zinc-blende ZnS (F-43m) by CHGNet 0.3.0 (machine-learned potential) → mean atomic volume 20.2 Å³/atom [experimental value: volume 19.84 Å³/atom (diffraction)]
cubic ReO3 (Pm-3m), at 10 GPa by rev-vdW-DF2 → mean atomic volume 13.1 Å³/atom [experimental value: ReO3 (Pm-3m) at ambient pressure: volume 13.02 Å³/atom (diffraction)]
MoP (P-6m2), at 4 GPa by vdW-DF-C09 → mean atomic volume 14.1 Å³/atom [experimental value: MoP (P-6m2) at ambient pressure: volume 14.35 Å³/atom (diffraction)]
HfPdSi (Pnma) by DFT-LDA → mean atomic volume 15.4 Å³/atom [experimental value: volume 16.05 Å³/atom (diffraction)]
MgCNi3 (Pm-3m) by AM05 → mean atomic volume 10.7 Å³/atom
InGaN₂ (P3m1) by GGA-PBEsol → mean atomic volume 13.4 Å³/atom
zinc-blende GaAs (F-43m), at 4 GPa by GGA-PBEsol → mean atomic volume 21.5 Å³/atom [experimental value: GaAs (F-43m) at ambient pressure: volume 22.59 Å³/atom (diffraction)]
BeZnS₂ (P3m1), +2% uniaxial strain along [0001] by GGA-PBEsol → mean atomic volume 16.9 Å³/atom
ZnO (F-43m), at 5 GPa by GGA-PBEsol → mean atomic volume 11.4 Å³/atom [experimental value: ZnO (P63mc) at ambient pressure: volume 11.90 Å³/atom (298 K, diffraction)]
copper, at 4.5 GPa by EAM (force field) → mean atomic volume 11.4 Å³/atom [experimental value: Cu (Fm-3m) at ambient pressure: volume 11.49 Å³/atom (180 K, diffraction)]
perovskite barium stannate, at 10 GPa by GGA-PBE → mean atomic volume 13.7 Å³/atom [experimental value: BaSnO3 (Pm-3m) at ambient pressure: volume 13.87 Å³/atom (diffraction)]
GaAl2Sb3 (P3m1) by PBE+D3 → mean atomic volume 29.5 Å³/atom
B2 MgSc by DFT-LDA → mean atomic volume 21.7 Å³/atom
magnesium oxide by PBE+D3 → mean atomic volume 9.5 Å³/atom [experimental value: volume 9.28 Å³/atom (77 K, diffraction)]
hcp Zn (P63/mmc) by GGA-PBEsol → mean atomic volume 14.1 Å³/atom [experimental value: volume 15.21 Å³/atom (diffraction)]
rutile zinc fluoride (P4₂/mnm) by GGA-PBE → mean atomic volume 12.2 Å³/atom [experimental value: volume 11.56 Å³/atom (293 K, diffraction)]